First-principles data

TiTaO4 in P2/c, #13, (001)-oriented surface, 5.0 Å film; r2SCAN; magnetization M: 0.2 μB per atom
hexagonal Gd2O3, (11-20)-oriented surface, 5.6 Å film; r2SCAN; magnetization M: 2.8 μB per atom
Mg2MnI6 in P-31m, #162; PBEsol; magnetization M: 0.6 μB per atom
RbNiInCl6 in P312, #149; LDA; magnetization M: 0.2 μB per atom
α-Fe, (110)-oriented surface, 11.8 Å film; r2SCAN; magnetization M: 2.7 μB per atom
TaCo2Ni in I-4m2, #119, (100)-oriented surface, 9.0 Å film; PBEsol; magnetization M: 0.4 μB per atom
SrAgVTe3 in P21/m, (010) surface, 4.2 Å film; PBEsol; magnetization M: 0.3 μB per atom
Sr2LaFeO6 in Fm-3m, #225; PBEsol (remark: not the ground state); magnetization M: 0.3 μB per atom
Mn3Cr5Fe3Si5 in R3m, #160; r2SCAN (remark: doubtful); magnetization M: 0.1 μB per atom
NaBa2RuO6 in Fm-3m, #225, (110)-oriented surface, 8.7 Å film; r2SCAN+rVV10; magnetization M: 0.1 μB per atom
ScTi4In5 in P4/mmm, #123, (110)-oriented surface, 8.5 Å film; r2SCAN+D3(BJ) (remark: doubtful); magnetization M: 0.5 μB per atom
Ni2Cu in C2/c, #15, (010)-oriented surface, 8.6 Å film; r2SCAN; magnetization M: 0.5 μB per atom
VAlF5 in Immm, #71, (001)-oriented surface, 3.8 Å film; r2SCAN; magnetization M: 0.4 μB per atom
MoCoSi in F-43m, (110) surface, 3.9 Å film; PBEsol; magnetization M: 0.0 μB per atom
MnAu3 in P63/mmc, #194, (0001)-oriented surface, 11.7 Å film; PBEsol (remark: not the ground state); magnetization M: 1.1 μB per atom
Fe2P2O7 in C2/m, #12, (010)-oriented surface, 12.0 Å film; optB88-vdW; magnetization M: 0.7 μB per atom
FeB4 in Pnnm, (001) surface, 6.0 Å film; PBEsol; magnetization M: 0.1 μB per atom
NaGdSe2 in R-3m, #166; PBEsol+D3(BJ)+U+SOC; magnetization M: 1.7 μB per atom
MnCo8 in I4/mmm, #139; r2SCAN; magnetization M: 2.0 μB per atom
Rh3Ni in I4/mmm, #139; PBEsol; magnetization M: 0.2 μB per atom
RbEuS2 in R-3m, #166, (11-20)-oriented surface, 4.1 Å film; HSE06; magnetization M: 1.5 μB per atom
FeCoPdNi in P4mm; r2SCAN; magnetization M: 1.5 μB per atom; vs experiment: Fe0.25Co0.25Ni0.25Pd0.25 (alloy, Fm-3m): saturation moment per atom = 1.478 μB (magnetization isotherm at 50 K)
CaMn2Bi2 in P21/m, #11, (010)-oriented surface, 4.0 Å film; PBEsol+SOC (remark: not the ground state); magnetization M: 1.6 μB per atom
Fe3Ni5 in R3m, #160, (11-20)-oriented surface, 4.9 Å film; PBEsol; magnetization M: 1.5 μB per atom